Simulation summary

[DFT (r2SCAN)] PdY8 (space group #189), -0.8% biaxial strain in the (0001) plane: length of lattice vector a = 9.134 Å, cell length c = 3.766 Å, crystal density = 4.991 g/cm3, nearest-neighbor distance averaged over all atoms = 3.177 Å, shortest Y nearest-neighbour distance = 2.919 Å, distance from Y to its farthest first-shell neighbor = 3.808 Å
[DFT (r2SCAN)] AgCuAs2O4 (space group #1): length of lattice vector a = 4.564 Å, lattice parameter b = 5.030 Å, cell length c = 6.623 Å, crystal density = 5.006 g/cm3, nearest-neighbor distance averaged over all atoms = 1.848 Å
[hybrid DFT (HSE06)] ordered Hg0.25Cd0.75Se0.5Te0.5 (space group #160), -2% biaxial strain in the (10-10) plane: length of lattice vector a = 4.544 Å, cell length c = 43.17 Å, crystal density = 6.265 g/cm3, nearest-neighbor distance averaged over all atoms = 2.693 Å, shortest Te nearest-neighbour distance = 2.778 Å, distance from Te to its farthest first-shell neighbor = 2.819 Å
[DFT (r2SCAN)] post-perovskite Fe2O3: length of lattice vector a = 2.833 Å, lattice parameter b = 9.407 Å, cell length c = 7.202 Å, crystal density = 5.526 g/cm3, nearest-neighbor distance averaged over all atoms = 2.006 Å, shortest O nearest-neighbour distance = 2.002 Å; vs measured: Fe2O3 (α (hematite), R-3c): density 5.26 g/cm³
[DFT (r2SCAN)] Mo5NbTi2 (space group #139): length of lattice vector a = 6.342 Å, cell length c = 6.323 Å, crystal density = 8.730 g/cm3, nearest-neighbor distance averaged over all atoms = 2.743 Å
[DFT (r2SCAN)] distorted 1T-NbTe2, +1.5% uniaxial strain along [010]: length of lattice vector a = 14.95 Å, lattice parameter b = 3.749 Å, cell length c = 9.589 Å, crystal density = 6.945 g/cm3, nearest-neighbor distance averaged over all atoms = 2.752 Å, shortest Nb nearest-neighbour distance = 2.675 Å; vs measured: NbTe2 (distorted 1T (1T') monoclinic, C2/m): a = 19.39, b = 3.642, c = 9.375 Å (300 K, X-ray diffraction, on the paper's own axes); unstrained NbTe2 (C2/m): density 7.6 g/cm³
[DFT-PBEsol] TaMoIr2Co4 (space group Cmmm), -0.75% uniaxial strain along [001]: length of lattice vector a = 7.292 Å, lattice parameter b = 7.433 Å, cell length c = 3.672 Å, crystal density = 14.97 g/cm3, nearest-neighbor distance averaged over all atoms = 2.575 Å, shortest Co nearest-neighbour distance = 2.563 Å
[DFT (r2SCAN)] IrRuNb2O8 (space group #44), +0.5% biaxial strain in the (001) plane: length of lattice vector a = 6.821 Å, lattice parameter b = 6.830 Å, cell length c = 5.851 Å, crystal density = 7.396 g/cm3, nearest-neighbor distance averaged over all atoms = 1.973 Å, shortest Nb nearest-neighbour distance = 1.915 Å